{"compound": "V2NiRu7Si6", "space_group": "Fmm2", "system": "-2.25% biaxial strain in the (001) plane", "method": "PBEsol", "mean atomic volume [Å³ per atom]": 12.1}
{"compound": "Ag₃Cd", "space_group": "Pm3̄m", "method": "optPBE-vdW", "DOS near E_F (about ±0.2 eV) [states/eV per atom]": 0.286, "average Fermi velocity [10⁵ m/s]": 12.45, "shear modulus (VRH average) [GPa]": 23.66, "modulus of elasticity (Hill average) [GPa]": 64.59, "elastic constant C11 [GPa]": 96.42, "elastic constant C12 [GPa]": 71.49}
{"compound": "C₄H₁₀Cl₂N₁₀Zn", "space_group": "C2/c", "method": "HSE06", "calculated E_gap [eV]": 5.73}
{"compound": "NiAuCu₃In", "space_group": "P3m1", "method": "r²SCAN", "ρ [g/cc]": 11.23, "average nearest-neighbor distance ⟨d_NN⟩ [Å]": 2.548, "a [Å]": 4.259, "c lattice constant [Å]": 5.282, "⟨d⟩ from the Ni site to its 14 NNs [Å]": 2.776}
{"compound": "YIrH6", "space_group": "R-3m", "method": "PBEsol", "electron effective mass m* [m_e]": 0.53}
{"compound": "Pt₅AuP", "space_group": "P4/mmm", "method": "PET-OMat-S (machine-learned potential)", "incompressibility [GPa]": 205}
{"compound": "AlInBi₄Se₈", "space_group": "P2/m", "method": "r²SCAN", "calculated E_gap [eV]": 0.00}
{"compound": "C₄H₈N₁₀O₈", "space_group": "P1̄", "system": "under 1 GPa pressure", "method": "DD-RSH-CAM", "calculated minimum direct band gap [eV]": 5.537}
{"compound": "ScMn₂B₆", "space_group": "Immm", "method": "SevenNet-l3i5 (machine-learned potential)", "min. optical phonon freq. at Γ (imag. as negative) [cm^-1]": 106.9}
{"compound": "TlUF₆", "space_group": "R3̄", "method": "LDA+U", "remark": "doubtful", "min. optical phonon freq. at Γ (imag. as negative) [cm^-1]": 48.87}
{"compound": "ZrTi2Se6", "space_group": "P-31m", "system": "on the lattice of ZrSn2Se6", "method": "LDA", "remark": "doubtful: the gap is so narrow that the bands may be crossed or inverted", "calculated minimum direct band gap [eV]": 0.267}
{"compound": "Hf₂CrSi₂", "space_group": "C2/m", "system": "ISPIN = 1", "method": "r²SCAN+rVV10", "DOS near E_F (about ±0.4 eV) [states/eV per atom]": 0.679}
{"compound": "Nb₂GeAs₃", "space_group": "P4̄m2", "method": "SG4", "mean atomic volume [Å³ per atom]": 16.9}
{"compound": "CeIr₂P₂", "space_group": "I4/mmm", "method": "PET-OMat-S (machine-learned potential)", "mean atomic volume [Å³ per atom]": 16.3}
{"compound": "CsBiS₂", "space_group": "R3m", "method": "HSE06", "mean atomic volume [Å³ per atom]": 30.6}
{"compound": "Co₆InSb", "space_group": "P4/mmm", "method": "PBEsol", "min. optical phonon freq. at Γ (imag. as negative) [cm^-1]": 95.78}
{"compound": "Ca2CdTe3", "space_group": "Immm", "system": "on the lattice of Ca2MgTe3", "method": "mTASK", "hole effective mass m_h* harmonically averaged over directions [m_e]": 0.435}
{"compound": "Zn5S2Se2Te", "space_group": "R3m", "method": "PET-OMat-S (machine-learned potential)", "min. optical phonon freq. at Γ (imag. as negative) [cm^-1]": -76.65}
{"compound": "Ag₂MnF₆", "space_group": "C2/m", "method": "PBEsol", "mean atomic volume [Å³ per atom]": 13.5}
{"compound": "proustite (silver orthothioarsenite)", "expt.": "formation enthalpy -0.1797 eV/atom (powder, 298 K, EMF with solid electrolyte)", "method": "r²SCAN", "ΔE_f [eV per atom]": -0.17}
{"compound": "V₃Cr₃Sb₂", "space_group": "R32", "system": "under 10 GPa pressure", "method": "PBEsol", "mean atomic volume [Å³ per atom]": 13.2}
{"compound": "CGe₁₄Si", "space_group": "P3m1", "method": "PBEsol", "DOS near E_F (about ±0.4 eV) [states/eV per atom]": 0.101}
{"compound": "double perovskite strontium cobalt tungstate", "space_group": "I4/m", "method": "r²SCAN", "magnetic moment per atom [Bohr magnetons per atom]": 0.30}
{"compound": "PbLiSeF", "space_group": "P4/nmm", "method": "WC", "incompressibility [GPa]": 54}